r2SCAN gives hexagonal Be3Sc4Si5 [P-6m2, #187] (spin-orbit: if heavy) an electrical resistivity due to phonon scattering at room temperature in the direction of highest conductivity (r²SCAN plus any spin-orbit coupling correction) of 16.02 uOhm cm, a resistivity anisotropy ρ_max/ρ_min (r2SCAN, with any spin-orbit correction) of 1.31, a ρph(77 K) from Ziman's formula (r2SCAN, with any SOC correction) of 1.32 uOhm cm, a relative increase in electron-phonon resistivity with temperature at room temperature in r²SCAN (spin-orbit correction included, if any) of 0.421 % per K, a r2SCAN Drude scattering time τ of electrons at room temperature, including any SOC correction of 17.9 fs and a plasma frequency (r2SCAN, with any SOC correction) of 3.96 eV.

r2SCAN gives rhombohedral As7Ba3Cd4CeLiMg [R3m, #160] a mean atomic volume of 27.2 Å³ per atom.

r2SCAN predicts that the (31-1) surface of Ca2Ge3O8 [C2/m] has a valence band maximum below the vacuum level of 6.77 eV.

r²SCAN+U predicts that Bi2Ti2O7 [P21] has a shear elastic modulus of 53 GPa and a Young's modulus of 134 GPa.

r²SCAN+U, with HSE06's ε∞ gives Na6Cu3Ti2GeO12 [P-1] a top of the phonon spectrum at Γ with the LO–TO correction applied of 726 cm⁻¹ and a Δn(0) of 2.41.

r²SCAN+rVV10 gives cubic KMoO3 [Pm-3m, #221] a shear elastic modulus of 133 GPa and a Young's modulus of 330 GPa.

r2SCAN gives monoclinic Li3MgSi4 [C2, #5] a crystallographic density Dx of 2.04 g/cm^3, an E_hull (compound itself excluded from the hull) of 88 meV/atom, a cohesive energy of 3.25 eV atom⁻¹ and a D(EF) of 0.23 per eV per atom.

a thermal average over PBEsol's bands (fitted to HSE06's, with spin-orbit coupling) gives tetragonal H4K2Pt [P4/mmm, #123] (carriers: electrons) a conduction-band conductivity mass m*σ based on HSE06 band energies of 0.322 m₀.

r2SCAN predicts that Y4Sc7ZrO16 [Pm] (remark: the magnetic order is undecided) has a maximum on-site magnetic moment of 0.35 Bohr magnetons, a μ0M of 0.05 T and an absolute spin polarisation at the Fermi level of 9 %.

r2SCAN gives tetragonal As2BaIr2 [I4/mmm, #139] an electrical resistivity due to phonon scattering at room temperature in the direction of highest conductivity, calculated with r²SCAN of 44.10 uOhm cm, a ρ_max/ρ_min over crystal directions in r2SCAN of 1.13, a ρph(77 K) from Ziman's formula with r2SCAN of 9.49 uOhm cm, a r2SCAN relative temperature coefficient of the electron-phonon resistivity, d(ln ρ)/dT, at room temperature of 0.348 % per K, a Drude mean free time of electrons at room temperature from the r2SCAN functional of 5.9 fs and a r2SCAN plasma frequency of 4.17 eV.

Slack's formula on r²SCAN+rVV10's elastic constants predicts that GaAl4P5 [R3m] has a lattice thermal conductivity estimated with the Slack equation at room temperature of 12.0 W/m-K.

HSE06 gives hexagonal PoSn [P63/mmc, #194] a calculated Eg of 0.00 eV.

PBEsol predicts that HgCd3GeTe6 [Cc] (temperature: 300) has a c-axis lattice thermal conductivity at room temperature (BTE, PBEsol) of 0.34 W/m-K.

r2SCAN predicts that the (10-2) surface of SrBiFeTiO6 [Pc] has a γ_surf of 0.94 J m⁻².

r2SCAN gives orthorhombic Be7N6Si [Pmm2, #25] a clamped-ion permittivity ε∞ computed with the r2SCAN functional of 4.31.

PBEsol gives tetragonal BaGe2Pd2 [I4/mmm, #139] a magnetization M of 0.00 μB per atom.

HSE06 with spin-orbit coupling where it matters, over all directions predicts that ZrTeSe2 [Pnma] (carriers: both) has an average electron effective mass of 0.28 m₀.

r2SCAN predicts that cubic Na2PdSn(1 0 0) surface [F-43m, #216] has a γ_surf of 0.40 J m⁻².

HSE06+D3 predicts that hexagonal InS [P63/mmc, #194] has a calculated smallest direct gap of 1.70 eV, a calculated electronic band gap Eg with SOC included of 1.70 eV, a crystallographic density Dx of 4.80 g/cm^3 and an E_hull (compound itself excluded from the hull) of 29 meV/atom. In experiments on InS (orthorhombic, Pnnm), the smallest direct gap is 2.58 eV (single crystal, 10 K, optical absorption), the band gap is 1.9 eV and the density is 5.2 g/cm³ (298 K).

r²SCAN+rVV10 predicts that hexagonal As3S3Si3TeW2 [P-6, #174] has a magnetization M of 0.00 μB per atom.

r²SCAN, from the optical spectrum gives Zr2CN [Fd-3m] a plasma frequency of the conduction electrons of 6.27 eV.

Boltzmann transport with scattering in proportion to the density of states (r²SCAN's bands fitted to HSE06's, with spin-orbit coupling) predicts that monoclinic HfSTe [P2/m, #10] (temperature: 600, bands: hse06, doping: 20) has a thermopower at 600 K for electron doping of 10²⁰ cm⁻³ in the DOS scattering model of -16 uV/K and a Seebeck coefficient at 600 K and a hole concentration of 10²⁰ cm⁻³ (scattering rate proportional to the DOS) of 121 uV/K.

HSE06 predicts that tetragonal Mg2O8V2Zn [I-4, #82] has a calculated Eg of 4.78 eV.

r2SCAN predicts that half-Heusler PdSnTi [F-43m, #216] has a bulk modulus B of 132 GPa.